Simulation summary

Formula & Space group & Case & lab value & Functional & Result \\
\hline
normal spinel zinc iron oxide & - & - & formation enthalpy -1188 kJ/mol (298.15 K, assessed experimental thermochemistry) & HSE06 & ΔHf -1.70 eV/atom \\
Ni2GaSn2 & P-3m1 & - & - & r2SCAN & magnetic moment 0.00 μB per atom \\
NaScMg2Hf2 & P-6m2, no. 187 & - & - & r2SCAN+rVV10 & ΔHf 0.13 eV/atom \\
Mg22Ti6O27 & P-1 & - & - & r2SCAN & ΔHf -2.86 eV/atom \\
(131)-oriented Sc2TiN3 surface & C2/m, no. 12 & - & - & r2SCAN & electron work function 2.39 eV \\
Ca4Ni11FeO16 & P-1, no. 2 & - & - & r2SCAN+U & modulus of rigidity 95 GPa; Young's modulus 241 GPa \\
BeThN2 & Pnma, no. 62 & - & - & r2SCANh & ΔHf -1.54 eV/atom \\
MgGaAsSe & Pmn21 & - & - & PBEsol & magnetic moment 0.00 μB per atom \\
NaSn2I5 & Cmcm & - & - & a fit to the RPA's screening (on r2SCAN's bands) & inverse screening length μ 1.02 Å⁻¹ \\
Zr3NbMoMnGe3 & Immm & (001) surface & - & r2SCAN & surface energy γ 1.65 J/m² \\
HfZr2 & P6/mmm, no. 191 & - & - & r2SCAN & volume per atom 22.6 Å3/atom \\
Cs4Cu21Au15 & P-3m1, no. 164 & - & - & r2SCAN+rVV10 & magnetic moment 0.00 μB per atom \\
MoB2O4 & I-42d, no. 122 & neutral molybdenum vacancy & - & r2SCAN+U & total magnetic moment difference (cell with one vacancy minus perfect cell) 2 μB \\
(11-20)-oriented Zr5Bi3 surface & P6_3/mcm, no. 193 & - & - & r2SCAN+rVV10 & electron work function 4.17 eV \\
Ba4Cu3O7 & I-43m & ion: O, by: vacancy, directions: 3 & - & a search for hops corrected in HSE06 (with a learned potential, which alone relaxed some or all structures) & O vacancy migration barrier for 3D diffusion (HSE06) 0.46 eV \\
NbVO5 & Pnma, no. 62 & - & - & r2SCAN+rVV10 & calculated direct band gap 2.37 eV \\
In2Ti4N5 & R-3m, no. 166 & - & - & r2SCAN & volume per atom 12.2 Å3/atom \\
hexagonal InGaO3 & P63/mmc & - & - & PBEsol & ΔHf -1.79 eV/atom \\
BeZrN2 & Cm, no. 8 & - & - & r2SCAN & magnetic moment 0.00 μB per atom \\
Mg2TeS & I-42d & - & - & r2SCAN & modulus of rigidity 17 GPa; Young's modulus 46 GPa \\
CsSnP & P6_3mc, no. 186 & - & - & r2SCAN & calculated electronic band gap 0.84 eV \\
MgTiVO4 & P4122 & (110) surface & - & r2SCAN+U & surface energy γ 1.33 J/m² \\
(010)-oriented YNiF5 surface & C2/c, no. 15 & - & - & r2SCAN & E_ads of CO (this calculation's functional) -0.71 eV; adsorbate bond length d(CO) 1.124 Å \\
Cu24Al7Sn & Imm2, no. 44 & - & - & r2SCAN & volume per atom 12.3 Å3/atom \\